Calculations on ordered Al0.5Ga0.5I3O9 (P3) with AM05 yield a theoretical band gap E_g of 3.49 eV.

Calculations on RbNa3F4 (Pm-3m) with HSE06@PBE yield a theoretical band gap E_g of 6.82 eV.

Calculations on ordered Sn0.5Ge0.5O2 (P2_1/c) with RPBE yield a theoretical band gap E_g of 0.70 eV.

Calculations on ordered ZnS0.5Se0.5 (C2) with PBE+D3 yield a theoretical band gap E_g of 1.59 eV.

With GW (G₀W₀@PBEsol), we obtain for ordered Na0.5Li0.5S (P3m1) a theoretical band gap E_g of 2.55 eV.

With DFT (PBE), we obtain for the (1 0 0) surface plane of HfMoSi (Pnma) (slab thickness = 10.4 Å) a theoretical band gap E_g of 0.00 eV.

Calculations on the (010) surface of NbMo (Cmmm) (13.8 Å film) with optB88-vdW yield a theoretical band gap E_g of 0.00 eV.

With r2SCAN meta-GGA, we obtain for the (100) surface of MoGeSi (Pmn21) (5.1 Å film) a theoretical band gap E_g of 0.00 eV.

With GLLB-SC, we obtain for Hf2ZrS6 (C2/m) a theoretical band gap E_g of 1.73 eV.

With HSE06@PBE, we obtain for PbCd5S5Te (Cm) a theoretical band gap E_g of 1.98 eV.

Calculations on a nanosheet of GeSb2S2Te2 (R3m) (2 layers thick) with rSCAN (remark: doubtful: the gap is so narrow that the bands may be crossed or inverted) yield a theoretical band gap E_g of 0.12 eV.

Calculations on the (001) surface of scheelite-type NaO4I (I41/a) (14.7 Å film) with PBE0@PBE yield a theoretical band gap E_g of 5.01 eV.

With DFT (PBE), we obtain for the (11-20) surface plane of HfNbAlC (P-3m1) (slab thickness = 4.8 Å) a theoretical band gap E_g of 0.00 eV.

Calculations on GaAlAs2 (Cm) with DFT-LDA yield a theoretical band gap E_g of 0.96 eV.

Calculations on BP (R-3m) with DFT (PBEsol) yield a theoretical band gap E_g of 0.66 eV. In the lab, BP (F-43m) shows a band gap of 2.0 eV (300 K).

With DFT (PBE), we obtain for the (100) surface of HfTiGa2As2 (C2) (6.7 Å film) a theoretical band gap E_g of 0.00 eV.

Calculations on the (100) surface of Si2CN4 (Aea2) (13.8 Å film) with DFT (PBE) yield a theoretical band gap E_g of 3.74 eV.

With r2SCAN meta-GGA, we obtain for a (11-20) slab of HfAl (t ≈ 8 Å, outermost Al atoms replaced with Mg) a theoretical band gap E_g of 0.00 eV.

With PBEsol+D3(BJ), we obtain for the (11-20) surface plane of ordered NaLiTe0.5Se0.5 (R3m) (slab thickness = 9.4 Å) a theoretical band gap E_g of 2.24 eV.

Calculations on a sheet of FeOCl (Pmmn) (1 layer) with rev-vdW-DF2 (remark: not the ground state) yield a theoretical band gap E_g of 0.00 eV. Experiment gives bulk FeOCl (Pmmn) a band gap of 1.9 eV.

With revPBE, we obtain for a (110) slab of PtCdPb (t ≈ 9 Å, outermost Cd atoms replaced with Hg) a theoretical band gap E_g of 0.00 eV.

With HSE06 hybrid DFT, we obtain for ordered Mg0.2Cd0.8S0.8Te0.2 (I-4m2) a theoretical band gap E_g of 1.48 eV.

With PBEsol0, we obtain for zinc-blende CdS (F-43m) a theoretical band gap E_g of 2.47 eV. Experimentally, it has a band gap of 2.42 eV (sphalerite, 298 K).

Calculations on ordered Mg0.75Zn0.25Te (P-43m) with HSE06@PBE yield a theoretical band gap E_g of 2.56 eV.

Calculations on the (1 1 0) surface plane of NiMg (Pm-3m) (slab thickness = 12.8 Å) with r2SCAN+rVV10 yield a theoretical band gap E_g of 0.00 eV.

With PW91, we obtain for the (0 1 0) surface plane of SnGeSi4 (Imm2) (hydrogen-terminated film, 8.1 Å thick) a theoretical band gap E_g of 0.92 eV.

With r2SCAN meta-GGA, we obtain for ordered CuBr0.25Cl0.75 (P-43m) a theoretical band gap E_g of 0.96 eV.

With r2SCAN meta-GGA, we obtain for AlIn3BP5 (Cm) a theoretical band gap E_g of 0.68 eV.

Calculations on Zn5Se3Te2 (Imm2) with DFT (PBE) yield a theoretical band gap E_g of 0.67 eV.

With r2SCAN meta-GGA, we obtain for Ag2Cr3S6Te (P-62m) a theoretical band gap E_g of 0.00 eV.

With PBEsol+D3(BJ), we obtain for the (10-10) surface plane of wurtzite ZnSe (P6_3mc) (slab thickness = 14.0 Å) a theoretical band gap E_g of 1.59 eV. Measurements on bulk ZnSe (wurtzite, P63mc) find a band gap of 2.8 eV.

With DFT (PBE), we obtain for the (11-20) surface plane of SiC (R-3m) (slab thickness = 9.3 Å) a theoretical band gap E_g of 0.00 eV. As measured, bulk SiC (6H, P63mc) has a band gap of 2.9 eV (300 K, indirect).